Calculated properties

[PBE+D3(BJ)] magnesium zinc oxide MgZnO2 (space group P3m1), at 4 GPa: calculated E_gap = 1.87 eV [experiment: Mg0.5Zn0.5O (alloy): band gap = 4.5 eV (film, metastable solid solution)]
[rev-vdW-DF2] GePbS2 (space group Pmc2_1), ε_[100] = -0.5%, uniaxial: calculated E_gap = 1.02 eV
[HSE06 hybrid DFT] AsCa2Na2Sb (space group Pmm2): calculated E_gap = 0.00 eV
[PBEsol0] AsGa3InSb3 (space group P3m1) (remark: doubtful: the run may have ended in a false, metastable or unconverged electronic or spin state): calculated E_gap = 0.60 eV
[DFT (PBE)] Ga3AlAs4 (space group Amm2), -4.5% uniaxial strain along [001]: calculated E_gap = 0.34 eV [experiment: Ga0.75Al0.25As (alloy, F-43m): band gap = 1.81 eV (film, 300 K, direct, reflectivity)]
[r2SCAN meta-GGA] manganese nickel telluride MnNiTe2 (space group P-3m1) (remark: doubtful): calculated E_gap = 0.00 eV
[r2SCAN meta-GGA] AlAs2In3P2 (space group Cm): calculated E_gap = 0.81 eV
[WC] barium zirconium tin oxide Ba2ZrSnO6 (space group P4/mmm), ε_[001] = +3%, uniaxial: calculated E_gap = 1.99 eV [experiment: unstrained BaZr0.5Sn0.5O3 (alloy, Pm-3m): band gap = 4.2 eV (UV-vis diffuse reflectance at room temperature)]
[PBE0] BaPbSn2O6 (space group Amm2): calculated E_gap = 2.96 eV
[PBE+D3] demicheleite-(Br) (BiSBr) (space group Pnma), -4.5% biaxial strain in the (100) plane: calculated E_gap = 1.65 eV [experiment: unstrained BiSBr (SbSI type, Pnma): band gap = 1.88 eV]
[GW (G0W0 from PBE)] hafnium zirconium oxide HfZrO4 (space group Pc): calculated E_gap = 5.42 eV
[HSE06@PBE] platinum tin sulfide PtSnS (space group P2_13), +1.12% [110]/[001] shear strain: calculated E_gap = 1.08 eV
[HSE06@PBE] high quartz (O2Si), (10-10) biaxial strain, ε_∥ = +2%, ε_⊥ = 0: calculated E_gap = 7.32 eV [experiment: unstrained O2Si (α-quartz, P3121): band gap = 8.9 eV]
[r2SCAN meta-GGA] indium gallium yttrium nitride In2GaYN4 (space group Pm), ε_[001] = -2%, uniaxial: calculated E_gap = 1.04 eV
[HSE06 hybrid DFT] S2Se3Te3Zr4 (space group P3m1): calculated E_gap = 0.00 eV
[DFT (PBE)] Ti4MoC5 (space group R-3m), +0.5% uniaxial strain along [0001]: calculated E_gap = 0.00 eV
[DFT (PBEsol)] moissanite-6H (CSi), ε_[0001] = -1.5%, uniaxial: calculated E_gap = 1.84 eV [experiment: unstrained CSi (6H, P63mc): band gap = 3.02 eV]
[DFT (PBE)] strontium lead titanium oxide SrPbTi2O6 (space group P4/mmm), under biaxial strain of -2.4% in the (001) plane: calculated E_gap = 1.86 eV [experiment: Pb0.5Sr0.5TiO3 (alloy): optical gap = 3.55 eV (film)]
[LAK] intermetallic LaRh5 (space group P6/mmm), cell parameters taken from LaCo5: calculated E_gap = 0.00 eV
[DFT (PBEsol)] rubidium magnesium yttrium arsenide RbMg4YAs4 (space group P2/m): calculated E_gap = 0.70 eV
[DFT (PBEsol)] hcp Hf (space group P63/mmc), at 3 GPa: calculated E_gap = 0.00 eV [experiment: Hf (hcp, P63/mmc) at ambient pressure: band gap = 0 eV (a metal, no gap)]
[B3LYP] wurtzite CdTe (space group P6_3mc): calculated E_gap = 1.89 eV [experiment: CdTe (P63mc): band gap = 1.47 eV (film, UV-Vis absorption)]
[DFT (PBE)] barium copper aluminum hydride BaCuAlH6 (space group F-43m): calculated E_gap = 0.00 eV
[vdW-DF-C09] scandium aluminum nitride ScAlN2 (space group P4/mmm): calculated E_gap = 0.64 eV